CuGe2N3 (No. 36)
functional: DFT-PBE
longest distance from Cu to its first shell of neighbours: 2.189 Å

Ge2N2O (Cmc21)
functional: DFT-PBE
mean electron mass: 0.31 m_e

body-centered tetragonal elemental tin (No. 139)
functional: DFT-PBEsol
volume: 26.5 Å³/atom
expt.: volume = 29.51 Å³/atom (diffraction)

AgY (Pm-3m)
functional: DFT-PBEsol
volume: 23.0 Å³/atom
expt.: volume = 23.52 Å³/atom (diffraction)

ordered Ge0.5Si0.5O2 (No. 4), +0.8% [001] uniaxial strain
functional: PET-MAD-S 1.6 (machine-learned potential)
volume: 14.6 Å³/atom

SnTiPb2O6 (No. 25)
functional: DFT-PBE
hole mass (harmonic mean over directions): 0.546 m_e

BaHF (F-43m)
functional: DFT-PBE
volume: 20.8 Å³/atom

lanthanum yttriate (LaYO3) (No. 156), at 10 GPa
functional: DFT-PBEsol
lattice constant a: 3.732 Å
lattice constant c: 5.665 Å
density: 6.704 g/cm³
mean distance to the nearest neighbour: 2.270 Å
shortest distance from La to its first shell of neighbours: 2.286 Å
longest distance from La to its first shell of neighbours: 2.532 Å

SiGe (P3m1), +1% biaxial strain in the (0001) plane
functional: mBJ
calculated band gap: 1.00 eV
expt.: Si0.5Ge0.5 (alloy, amorphous): optical gap = 1.43 eV (film, hydrogenated a-Si,Ge:H, about 50 at.% Ge, magnetron sputtered, Tauc plot)

molybdenum diboride (MoB2) (No. 191), lattice fixed to that of VB2
functional: DFT-r2SCAN
mean distance to the nearest neighbour: 1.914 Å
mean distance from the Mo site to its 12 nearest neighbours: 2.292 Å

Ti3CN2 (No. 12)
functional: PET-OMat-S (machine-learned potential)
volume: 9.8 Å³/atom

Sn2WNbS8 (No. 8), +3% [100] uniaxial strain
functional: optB88-vdW
density of states within about 0.4 eV of the Fermi level: 0.364 states/eV per atom

BiKO2 (No. 166)
functional: DFT-PBE
remark: without LO-TO splitting
top optical phonon: 385 cm-1

TiGeS2Se2, sheet
functional: revPBE
remark: doubtful
density of states within about 0.2 eV of the Fermi level: 0.173 states/eV per atom

InAgAu3 (No. 156), biaxially strained by -2% in the (0001) plane
functional: DFT (LDA)
density of states within about 0.2 eV of the Fermi level: 0.331 states/eV per atom
mean in-plane stress, positive in tension: -2.974 GPa

B2NP (No. 35)
functional: PBE+D3(BJ)
volume: 12.5 Å³/atom

karelianite (vanadium trioxide), biaxially strained by -2% in the (10-10) plane
functional: MACE-MPA-0 (machine-learned potential)
energy relative to the unstrained cell: 6.308 meV/atom
mean in-plane stress, positive in tension: -4.783 GPa

AlGa3Sb3As (No. 38), biaxially strained by +1.2% in the (001) plane
functional: DFT-PBE
volume: 28.7 Å³/atom

FeMnAs (No. 189), biaxially strained by -2% in the (0001) plane
functional: DFT-PBEsol
volume: 12.3 Å³/atom
expt.: unstrained FeMnAs (P-62m): volume = 13.38 Å³/atom (diffraction)

barium titanium oxide (BaTiO3) (No. 38), +3% strain along the [010] axis, no transverse cell relaxation
functional: DFT-r2SCAN
calculated smallest direct gap: 3.507 eV
expt.: unstrained BaTiO3 (tetragonal, P4mm): smallest direct gap = 3.13 eV (single crystal, 298 K, from k^2 extrapolation, optical absorption edge)

In8TeS3Se4 (No. 156)
functional: SevenNet-0+D3(BJ) (machine-learned potential)
volume: 28.9 Å³/atom

SnAlCu6 (No. 25)
functional: SCAN
remark: doubtful: it includes the strain energy of another functional's geometry
energy of formation: -0.11 eV/atom

manganese thiophosphate (MnPS3) (No. 12), +2.25% strain along the [010] axis, no transverse cell relaxation
functional: r2SCAN+rVV10
net moment: 0.00 μB/atom

AgCuIn2 (P4mm)
functional: PBE+SOC
density of states within about 0.2 eV of the Fermi level: 0.381 states/eV per atom
mean Fermi velocity: 9.684 10⁵ m/s

YTaAg2Cu8 (R3m), +2% biaxial strain in the (0001) plane
functional: DFT-PBE
density of states within about 0.4 eV of the Fermi level: 0.466 states/eV per atom
energy relative to the unstrained cell: 8.066 meV/atom
mean in-plane stress, positive in tension: 4.329 GPa

Mg3NCl3 (No. 221)
functional: PET-OMat-S (machine-learned potential)
shear modulus (Hill average): 50.67 GPa
Young's modulus (Hill average): 122.2 GPa
elastic constant C11: 136.5 GPa
elastic constant C12: 35.63 GPa
elastic constant C44: 50.84 GPa

L12 Co3Ta (No. 221)
functional: DFT (LDA)
density of states within about 0.2 eV of the Fermi level: 0.942 states/eV per atom
mean Fermi velocity: 2.688 10⁵ m/s

NbFe2Ge2 (No. 57)
functional: DFT-PBE
energy of formation: -0.18 eV/atom

PdNi3Mn4 (No. 229), +3% (111) biaxial strain, out-of-plane dimension fixed
functional: DFT (LDA)
mean distance to the nearest neighbour: 2.476 Å
shortest distance from Ni to its first shell of neighbours: 2.476 Å
longest distance from Ni to its first shell of neighbours: 2.542 Å

ordered CsCl0.5Br0.5 (No. 123)
functional: GW (G0W0@LDA)
calculated smallest direct gap: 7.002 eV

Ta2LiKO6 (No. 25), +1.6% [010] uniaxial strain
functional: LAK
calculated smallest direct gap: 2.883 eV

Pb2Pd (I4/mmm)
functional: DFT-PBEsol
density of states within about 0.2 eV of the Fermi level: 0.596 states/eV per atom
mean Fermi velocity: 7.528 10⁵ m/s